| Crystal | Space group | Case | Method | Remark | Result | measured |
|---|---|---|---|---|---|---|
| orthorhombic Pb₂ZrTiO₆ | Amm2 | - | r2SCAN+rVV10 | - | harmonic mean of the directional hole effective masses 0.611 m₀ | - |
| LiNiO2 | C2/m | - | PBE | - | volume 8.6 Å^3/atom | - |
| cubic Mg₆FeNiO₈ | Fm-3m | - | SevenNet-l3i5 (machine-learned potential) | not the ground state | volume 9.7 Å^3/atom | - |
| trigonal Mg₃Cd₃SeTe₅ | P3m1 | +4.5% shear deformation between [11-20] and [1-100] | PBEsol+D3(BJ) | - | electron band mass 0.11 m₀ | - |
| Ta2Ru3Co3 | Pmmm | +2.25% shear strain between [010] and [100] | r2SCAN+rVV10 | - | mean density of states in a window of roughly ±0.2 eV centred on E_F 0.973 states/eV per atom | - |
| trigonal CrTiVN₃ | P3m1 | - | PET-OMat-S (machine-learned potential) | - | E_form -1.08 eV atom⁻¹ | - |
| SnGeSi6 | P-42m | - | GW (G0W0@PBE) | - | calculated minimum direct band gap 0.551 eV | - |
| hexagonal InGaO₂ | P6₃/mmc | - | MACE-MPA-0 (machine-learned potential) | doubtful: it includes the strain energy of another functional's geometry | E_form -1.51 eV atom⁻¹ | - |
| Cr2Mn2Sb2O9 | P-3c1 | - | PBE+U | - | net magnetization 1.01 μB per atom | - |
| triclinic Bi₃PO₇ | P-1 | in the Bi₃SbO₇ lattice | mBJ | - | calculated energy band gap 3.46 eV | - |
| tetragonal GeHfO₄ | P-42₁m | - | r²SCAN | - | volume 10.9 Å^3/atom | GeHfO4 (I41/a): volume 10.34 Å³/atom (diffraction) |
| rhombohedral Ti₈C₅ | R-3m | -3.6% equibiaxial strain in (0001) | PBE | - | volume 11.8 Å^3/atom | - |